First-principles data

SCAN run on MnLaPO in P4/nmm, at 4 GPa finished: maximum site-projected spin moment = 3.769 μB [measured: MnLaPO (ZrCuSiAs type tetragonal, P4/nmm) at ambient pressure: ordered moment 3.28 μB (powder, for Mn, neutron diffraction)]
r2SCAN0 run on BiCuS₂ in I-42d finished: theoretical VBM–CBM gap = 1.6 eV [measured: BiCuS2 (Pnma): band gap 1.65 eV]
GGA-PBEsol run on SnSiC₂ in P-4m2, +1% biaxial strain in the (100) plane, other dimensions held finished: static dielectric constant = 13
r2SCAN+D3(BJ) run on Sb2Se3 in C2/m (remark: doubtful: it includes the strain energy of another functional's geometry) finished: formation energy per atom = -0.3 eV per atom [measured: Sb2Se3 (Pnma): formation enthalpy -128.7 kJ/mol (298.15 K)]
PBE+D3(BJ) run on SnVSe₄ in P3m1, -1% biaxial strain in the (0001) plane finished: atomic volume = 22 Å³/atom
LDA run on SnInAg₆ in P4/mmm, -1.5% biaxial strain in the (001) plane (remark: doubtful) finished: density of electronic states g(E) within roughly 0.2 eV on either side of the Fermi level = 0.312 states/eV per atom, strain energy per atom = 2.625 meV atom⁻¹
PET-MAD-S 1.6 (machine-learned potential) run on Pb₃Sn₂CGe₄ in R3m finished: second-order elastic constant C44 = 20.94 GPa, ν_VRH = 0.312, vL (polycrystal) = 3.500 km s⁻¹, S-wave velocity of the polycrystalline material = 1.831 km s⁻¹, θD from elastic constants = 200.3 K
MACE-MPA-0 (machine-learned potential) run on CdZnBe₂O₄ in Pm, -1.5% uniaxial strain along [100] finished: atomic volume = 10 Å³/atom
GGA-PBEsol run on GaIn₂ScO₆ in R3 finished: B0 = 180 GPa
HSE run on Sc2Ge2Se5, sheet, -1% biaxial strain in its plane finished: theoretical lowest direct band-gap energy E_dir = 1.241 eV
HSE run on PbHfBa₂O₆ in P4/mmm, at 2.5 GPa finished: theoretical lowest direct band-gap energy E_dir = 2.231 eV
revPBE run on NiPd₂IrSi₄ in Pm finished: density of electronic states g(E) within roughly 0.2 eV on either side of the Fermi level = 0.229 states/eV per atom
PET-MAD-S 1.6 (machine-learned potential) run on MoTi in R-3m (remark: doubtful: it relaxed to a cell whose proportions differ from the given one's by over 8%) finished: formation energy per atom = 0.2 eV per atom
HSE run on SnGeSi14 in P-42m finished: theoretical VBM–CBM gap = 0.9 eV
GGA-PBEsol run on Ruddlesden-Popper ZrSr₂O₄, at 12 GPa finished: lattice constant a = 3.999 Å, unit cell dimension c = 12.32 Å, volumetric mass density = 5.571 g/cc, mean NN distance = 2.103 Å, d_min(O–first shell) = 1.999 Å, longest O–X distance (X = first-shell neighbor) = 2.290 Å
GGA-PBEsol run on Cd6S5Se in P3m1, +1.6% biaxial strain in the (10-10) plane, other dimensions held finished: electron effective mass = 0.10 mₑ